Crystal & Symmetry & System & Method & Remark & Result & observed \\
\hline
rhombohedral ordered GaP$_{0.8}$As$_{0.2}$ & No. 160 & - & PBEsol & - & E$_{form}$ -0.38 eV/atom & - \\
monoclinic ordered SnGe$_{1.5}$Si$_{0.5}$N$_{4}$ & No. 6 & +1% biaxial strain in the (001) plane & PBE & - & average electron effective mass 0.21 mₑ & - \\
NaVO2 & R-3m & +3% biaxial strain in the (001) plane & HSE06 & not the ground state & magnetic moment per atom 0.50 μ_B/atom & - \\
orthorhombic Ti$_{2}$NbVSi$_{4}$ & No. 47 & - & PBE & - & a-axis lattice constant 3.513 Å; b-axis length 4.398 Å; cell length c 7.532 Å; ρ$_{calc}$ 5.021 g/cm3; avg. NN distance r$_{NN}$ 2.555 Å; shortest center-to-vertex distance in the Si coordination polyhedron 2.519 Å & - \\
BiPCr2O6 & R3 & - & PBE & not the ground state & mean atomic volume 12.5 Å^3/atom & - \\
orthorhombic Co$_{3}$NiSi$_{8}$ & No. 47 & +1% biaxial strain in the (001) plane & PET-OMAD-S (machine-learned potential) & - & E$_{strain}$ 2.534 meV atom⁻¹; average in-plane normal stress (+ tensile, − compressive) 3.147 GPa & - \\
w-InN & - & -2.25% biaxial strain in the (0001) plane & GFN1-xTB (tight binding) & - & mean atomic volume 16.9 Å^3/atom & unstrained InN (P63mc): volume = 15.39 Å³/atom (diffraction) \\
cubic ordered Ge$_{0.5}$Si$_{0.5}$O$_{2}$ & No. 216 & - & PBE+U & - & bulk elastic modulus 126 GPa & - \\
rhombohedral Pd$_{3}$PtAl$_{3}$Ge & No. 146 & +1.6% biaxial strain in the (0001) plane & PBE & - & electronic density of states near the Fermi level (within about 0.2 eV) 0.244 states/eV per atom; E$_{strain}$ 5.675 meV atom⁻¹; average in-plane normal stress (+ tensile, − compressive) 3.648 GPa & - \\
cubic NbO & No. 221 & +2% biaxial strain in the (001) plane, other dimensions held & r²SCAN & - & electronic density of states near the Fermi level (within about 0.2 eV) 0.352 states/eV per atom; E$_{strain}$ 19.45 meV atom⁻¹; average in-plane normal stress (+ tensile, − compressive) 11.84 GPa & - \\
GeSb2Se4 & - & sheet, -0.75% biaxial strain in its plane & HSE06@PBE & doubtful: the step to a band edge, which was taken from another method's bands, may not hold here & computed electronic band gap 0.62 eV & - \\
SnSSe & - & free-standing 2D crystal & PBE & doubtful & E$_{vac}$ − E$_{CBM}$ 5.45 eV & - \\